Computed values

Calculations on W2Mo (Cmcm, no. 63) with CHGNet 0.3.0 (machine-learned potential) yield an atomic volume of 16.1 Å³/atom.
Calculations on okayamalite (Ca2B2SiO7) (+1% [100] uniaxial strain) with PBEsol yield an atomic volume of 10.1 Å³/atom. As measured, unstrained Ca2B2SiO7 (P-421m) has a volume of 10.19 Å³/atom (diffraction).
With SOGGA, we obtain for D022 Pd3In (shear strain of +3.6% between the [100] and [001] directions) a N(E) within ~0.2 eV of E_F of 0.452 states/eV per atom, an average band velocity magnitude at E_F of 5.771 10⁵ m/s, a strain energy E_s of 6.049 meV per atom and a shearing stress (τ) of 3.450 GPa.
Calculations on V2GaSi (P6_3/mmc, no. 194) with PBEsol yield a formation enthalpy of -0.03 eV atom⁻¹.
With GW (G₀W₀@HSE06), we obtain for GaSiO3 (P-31m) a calculated direct band gap of 7.041 eV.
Calculations on Cd4MnS4Se (I-4, no. 82) ((110)-layered antiferromagnetic order) with N12 yield a magnetic moment per atom of 0.00 μB per atom.
With r2SCAN, we obtain for VAu2 (Cmcm, no. 63) (under uniaxial strain of -4.5% in the [100] direction, other dimensions fixed) a magnetic moment per atom of 0.00 μB per atom.
Calculations on MgHgS2 (Cm, no. 8) (ε_biax = +2% in the (001) plane, all other strains zero) with HSE06 yield a mean nearest-neighbour distance of 2.509 Å, a minimum first-shell distance around Hg of 2.589 Å and a maximum distance from Hg to its first-shell neighbors of 2.604 Å.
With HSE12s, we obtain for Ir2NiCu2Al5 (Cm, no. 8) (ε_biax = +3% in the (010) plane, all other strains zero) a calculated band-gap energy of 0.00 eV.
With mBEEF, we obtain for Ba2NiPtO6 (P3m1, no. 156) an atomic volume of 14.6 Å³/atom.
With PET-OMAD-S (machine-learned potential), we obtain for BaPt3Cu2 (P6/mmm, no. 191) (remark: without LO-TO splitting) a top zone-centre optical mode of 246 cm-1.
With HSE12, we obtain for MgTiPd4 (Cmmm) (on the lattice of MgTiAu4) a calculated band-gap energy of 0.00 eV.
With PBEsol, we obtain for CeNiHg (P-62m) a N(E) within ~0.2 eV of E_F of 1.677 states/eV per atom.
Calculations on Hf2NbTl (Cmcm, no. 63) with PBEsol yield an atomic volume of 20.2 Å³/atom.
Calculations on zinc-blende BeSe (F-43m) with TASK yield a directional harmonic mean hole mass ⟨1/m_h*⟩⁻¹ of 0.380 m0.
Calculations on Y2NiPdGe (Imm2, no. 44) with r2SCAN yield a formation enthalpy of -0.79 eV atom⁻¹.
With r2SCAN, we obtain for K2PdMg2Cl8 (C2/m) (remark: without LO-TO splitting) a top zone-centre optical mode of 379 cm-1.
Calculations on YWO4 (Cmmm, no. 65) ((010) biaxial strain, ε = +3%) with r2SCAN yield a N(E) within ~0.2 eV of E_F of 0.414 states/eV per atom, a strain energy E_s of 35.31 meV per atom and a mean in-plane stress (negative in compression) of 14.05 GPa.
Calculations on FeMnCo2Pt8 (P-31m, no. 162) with MACE-MPA-0 (machine-learned potential) yield a c44 of 59.73 GPa, a Poisson's ratio (Voigt–Reuss–Hill average) of 0.359, a polycrystalline longitudinal elastic wave velocity v_l of 4.420 km s⁻¹, a v_t (polycrystal) of 2.074 km s⁻¹ and a Debye temperature from elastic constants of 284.1 K.
With r2SCAN, we obtain for BiTiF6 (R-3) (+0.75% uniaxial strain along [0001]) a mean strain normal to the load axis of -0.499 %.
Calculations on HgTcF6 (C2/m, no. 12) with r2SCAN+D3(BJ) yield an a-axis length of 5.515 Å, a mass per unit volume of 5.962 g/cm³, a mean nearest-neighbour distance of 1.963 Å, an interaxial angle β in the conventional cell of 102.5 °, a minimum first-shell distance around F of 1.855 Å and a maximum distance from F to its first-shell neighbors of 1.946 Å.
Calculations on AuAl3In2Se8 (P-4, no. 81) (at the lattice parameters of AgAl3In2Se8) with mBJ yield a threshold energy for strong absorption (10 per micrometer) of 2.965 eV, a R(589 nm) of 20.80 %, a refractive index at 589 nm of 2.666, an imaginary part of the refractive index at 589 nm of 0.159, a refractive index at 193 nm of 2.523 and an imaginary part of the refractive index at 193 nm of 1.692.
With PET-OMat-S (machine-learned potential), we obtain for ZrPtGe4 (P2/m, no. 10) a formation enthalpy of -0.13 eV atom⁻¹.
Calculations on PtNi7 (P-6m2, no. 187) with PBEsol yield a mass per unit volume of 11.33 g/cm³, a mean nearest-neighbour distance of 2.475 Å, an a-axis length of 5.003 Å, a c of 4.095 Å and a Pt-site bond length averaged over the 12 nearest neighbours of 2.514 Å.